| compound | space group | system | experimental value | functional | result |
|---|---|---|---|---|---|
| ScRhNiSi3 | C2/m | Sn substituting for Si (3-fold site), 1 in 24 | - | DFT-r2SCAN | lattice constant a 5.543 Å; lattice constant b 5.544 Å; lattice constant c 12.07 Å; mean distance from the doped site to its 3 nearest neighbours 2.458 Å; change in volume per atom 1.297 % |
| Ta4ZrC3 | No. 194 | tin atom occupying a tantalum lattice site (Sn_{Ta}) (6-fold site), doped with 12.5% tin | - | DFT-r2SCAN | lattice constant a 3.164 Å; lattice constant c 26.91 Å; mean distance from the doped site to its 6 nearest neighbours 2.788 Å; change in volume per atom 6.441 % |
| Ga7P2Sb5 | Cm | Si substituting for Ga (site 1 of 7), 1 in 21 | - | DFT-r2SCAN | lattice constant a 7.303 Å; lattice constant b 4.216 Å; lattice constant c 24.09 Å; mean distance from the doped site to its 4 nearest neighbours 2.506 Å; change in volume per atom 0.117 % |
| Pd2Pt9V | No. 123 | nickel atom occupying a platinum lattice site (Ni_{Pt}) (site 4 of 4), substituted fraction x = 1/36 | - | DFT-r2SCAN | lattice constant a 3.905 Å; lattice constant c 11.71 Å; mean distance from the doped site to its 12 nearest neighbours 2.705 Å; change in volume per atom -0.575 % |
| hexagonal ZnTe | No. 186 | bismuth atom occupying a zinc lattice site (Bi_{Zn}), substituted fraction x = 1/18 | - | DFT-r2SCAN | lattice constant a 4.340 Å; lattice constant c 7.221 Å; mean distance from the doped site to its 4 nearest neighbours 3.052 Å; change in volume per atom 2.984 % |
| BZrN2Cl | No. 119 | - | - | DFT-r2SCAN | lattice constant a 3.954 Å; lattice constant c 8.814 Å; density 3.988 g/cm³; mean distance to the nearest neighbour 1.795 Å; shortest distance between two atoms 1.340 Å |
| HfCo2Ga | P4/mmm | - | - | DFT-r2SCAN | lattice constant a 4.027 Å; lattice constant c 3.303 Å |
| NaH3PNO3 | No. 173 | silver atom occupying a sodium lattice site (Ag_{Na}), substituted fraction x = 1/6 | - | DFT-r2SCAN | lattice constant a 5.763 Å; mean distance from the doped site to its 6 nearest neighbours 2.483 Å; change in volume per atom 1.415 % |
| Cu2U2As3O | No. 129 | silicon atom occupying an arsenic lattice site (Si_{As}) (site 3 of 3), doped with 16.7% silicon | - | DFT-PBEsol | lattice constant a 3.850 Å; lattice constant c 17.48 Å; mean distance from the doped site to its 4 nearest neighbours 2.421 Å; change in volume per atom -1.029 % |
| GeSi13 | No. 8 | - | - | DFT-r2SCAN | lattice constant a 16.80 Å; lattice constant b 3.858 Å; lattice constant c 9.444 Å; β of the conventional cell 112.0 ° |
| Ni2La2GeSi | No. 187 | cobalt atom occupying a nickel lattice site (Co_{Ni}) (next to 3 Ge), substituted fraction x = 1/8 | - | DFT-r2SCAN | lattice constant a 4.077 Å; lattice constant c 8.707 Å; mean distance from the doped site to its 3 nearest neighbours 2.325 Å; change in volume per atom -0.206 % |
| Ga3PAsSb | P3m1 | Se substituting for P (site 1 of 2), 1 in 8 | - | DFT-r2SCAN | lattice constant a 4.101 Å; lattice constant c 19.92 Å; mean distance from the doped site to its 4 nearest neighbours 2.618 Å; change in volume per atom 1.331 % |
| Sn3TaS2Se6 | No. 156 | - | - | r2SCAN+D3(BJ) | lattice constant a 3.707 Å; lattice constant c 24.67 Å |
| PbZrSr2O6 | No. 14 | - | - | DFT-r2SCAN | lattice constant a 5.828 Å; lattice constant b 5.910 Å; lattice constant c 10.12 Å |
| LaCuO3 | R-3c | Bi substituting for Cu, 1 in 8 | - | DFT-r2SCAN | lattice constant a 5.573 Å; lattice constant c 13.38 Å; mean distance from the doped site to its 6 nearest neighbours 2.085 Å; change in volume per atom 4.682 % |
| CaCuSn | Pnma | - | - | DFT-r2SCAN | lattice constant a 7.389 Å; lattice constant b 4.560 Å; lattice constant c 7.843 Å |
| Rh3ScB4 | No. 176 | magnesium atom occupying a scandium lattice site (Mg_{Sc}), substituted fraction x = 1/4 | - | DFT-r2SCAN | lattice constant a 7.681 Å; lattice constant c 3.279 Å; mean distance from the doped site to its 20 nearest neighbours 2.809 Å; change in volume per atom -0.527 % |
| body-centered cubic V | - | substitutional sodium dopant (Na_{V}), substituted fraction x = 1/32 | - | DFT-r2SCAN | lattice constant a 3.000 Å; mean distance from the doped site to its 8 nearest neighbours 2.735 Å; change in volume per atom 1.732 % |
| In2Pd7Sr3 | No. 166 | barium atom occupying a strontium lattice site (Ba_{Sr}) (20-fold site), substituted fraction x = 1/12 | - | DFT-r2SCAN | lattice constant a 5.759 Å; lattice constant c 26.12 Å; mean distance from the doped site to its 20 nearest neighbours 3.538 Å; change in volume per atom 0.489 % |
| SnZn2Zr5 | No. 69 | - | - | DFT-PBEsol | lattice constant a 10.14 Å; lattice constant b 10.14 Å; lattice constant c 12.58 Å |
| In8Te2Se3S3 | No. 6 | germanium atom occupying an indium lattice site (Ge_{In}) (site 3 of 8), substituted fraction x = 1/16 | - | r2SCAN+D3(BJ) | lattice constant a 6.965 Å; lattice constant b 4.048 Å; lattice constant c 17.12 Å; mean distance from the doped site to its 4 nearest neighbours 2.620 Å; change in volume per atom -0.311 % |
| BaCaZnAs2 | Cmc21 | - | - | DFT-PBEsol | lattice constant a 4.315 Å; lattice constant b 17.11 Å; lattice constant c 7.030 Å; density 5.025 g/cm³; mean distance to the nearest neighbour 2.774 Å; shortest distance between two atoms 2.546 Å |
| TlPO3 | P21/c | - | a = 6.328 Å (powder X-ray diffraction, on the paper's own axes) | DFT-HSE06 | lattice constant a 6.477 Å; lattice constant b 4.335 Å; lattice constant c 13.40 Å; density 5.426 g/cm³; mean distance to the nearest neighbour 1.785 Å; β of the conventional cell 112.8 ° |
| Al2In2Sc3N7 | No. 166 | zinc atom occupying an indium lattice site (Zn_{In}), doped with 16.7% zinc | - | DFT-r2SCAN | lattice constant a 3.119 Å; lattice constant c 53.74 Å; mean distance from the doped site to its 6 nearest neighbours 2.274 Å; change in volume per atom -0.973 % |
| Pt9Pd2Au | P4/mmm | - | - | DFT-r2SCAN | lattice constant a 3.952 Å; lattice constant c 11.81 Å |
| Ga5N2P2Sb | No. 8 | - | - | DFT-PBEsol | lattice constant a 6.304 Å; lattice constant b 3.639 Å; lattice constant c 15.72 Å |
| Hg5CdS2Te4 | No. 156 | phosphorus atom occupying a tellurium lattice site (P_{Te}) (site 3 of 4), substituted fraction x = 1/12 | - | DFT-r2SCAN | lattice constant a 4.458 Å; lattice constant c 21.95 Å; mean distance from the doped site to its 4 nearest neighbours 2.474 Å; change in volume per atom -2.361 % |
| Fe3O4 | No. 141 | antimony atom occupying an iron lattice site (Sb_{Fe}) (6-fold site), substituted fraction x = 1/12 | - | DFT-r2SCAN | lattice constant a 6.057 Å; lattice constant c 8.425 Å; mean distance from the doped site to its 6 nearest neighbours 1.995 Å; change in volume per atom 2.426 % |
| W4Ta2PS9Se2 | No. 1 | distant dopant pair | - | r2SCAN+D3(BJ) | lattice constant a 9.100 Å; lattice constant b 9.121 Å; lattice constant c 10.16 Å; shortest distance between the two P atoms 5.631 Å |
| CrBaS2 | No. 129 | - | - | DFT-PBEsol | lattice constant a 4.533 Å; lattice constant c 8.934 Å; density 4.585 g/cm³; mean distance to the nearest neighbour 2.540 Å; shortest distance between two atoms 2.348 Å |
| AuCs5O2Se | No. 123 | platinum atom occupying a gold lattice site (Pt_{Au}), substituted fraction x = 1/4 | - | DFT-r2SCAN | lattice constant a 5.895 Å; lattice constant c 9.684 Å; mean distance from the doped site to its 2 nearest neighbours 1.936 Å; change in volume per atom -0.301 % |
| FeTiSi | No. 189 | - | - | DFT-r2SCAN | lattice constant a 6.413 Å; lattice constant c 3.292 Å |